DFT-r2SCAN run on Ta4AlC3 (space group P63/mmc) finished: volume = 12.8 Å³ per atom [lab value: volume = 12.64 Å³/atom (293 K, diffraction)]
DFT-r2SCAN run on CaBr₂ (space group C2/c, no. 15) finished: density = 3.12 g/cm³, energy above competing phases = 15 meV/atom, cohesive energy = 3.88 eV/atom [lab value: CaBr2 (Pnnm): density = 3.353 g/cm³ (given as specific gravity), cohesive energy = 3.719 eV per atom (experimental atomization energy per formula unit)]
r2SCAN+U run on Tl₂MnF₆ (space group Fm-3m, no. 225) finished: volume = 17.0 Å³ per atom
DFT-HSE06 run on Y₂Mg₇S₁₀ (space group C2/m, no. 12) finished: calculated least direct gap = 3.48 eV, density = 2.98 g/cm³
r2SCAN+rVV10 run on Rb₂WCl₆ (space group I4/mmm, no. 139) finished: net moment = 0.00 μB per atom
r2SCAN+U run on Ni₄Mn₅O₁₄ (space group P-1, no. 2) finished: density = 5.47 g/cm³, energy above competing phases = 29 meV/atom
DFT-PBE run on LuPd2Ga (space group Fm-3m) finished: volume = 17.6 Å³ per atom
an optimally tuned hybrid (PBE-based) run on CaMg₂N₂ (space group P-3m1, no. 164) finished: calculated excess of the least direct gap over the band gap, by the optimally tuned hybrid = 0.00 eV, tuned share of exact exchange at short range = 22.0 %, spread of the Wannier function that it's tuned on = 1.65 Å²
diffusion Monte Carlo on cohesion (with LDA's fixed nodes) run on BaZrN₂ (space group P4/nmm, no. 129) finished: cohesive energy by diffusion Monte Carlo = 5.93 eV per atom
r2SCAN+rVV10 run on CsTlP₂S₆ (space group C2, no. 5) finished: volume = 26.6 Å³ per atom
r2SCAN+rVV10 run on LuIrS₃ (space group Pnma, no. 62) finished: volume = 17.6 Å³ per atom
DFT-r2SCAN run on Ce₂O₂(CN₂) (space group P-3m1, no. 164) finished: bulk modulus = 108 GPa
r2SCAN+U+rVV10 run on VTcF₆ (space group R-3, no. 148) finished: volume = 12.7 Å³ per atom
DFT-r2SCAN run on Rb₄NiO₂I₃ (space group P-1, no. 2) finished: density = 3.57 g/cm³, cohesive energy = 3.21 eV/atom
DFT-PBE run on Pb2LuTaO6 (space group R3) finished: energy of formation = -2.35 eV per atom
r2SCAN+U run on Mn₂VO₅ (space group C2/c, no. 15) finished: volume = 10.4 Å³ per atom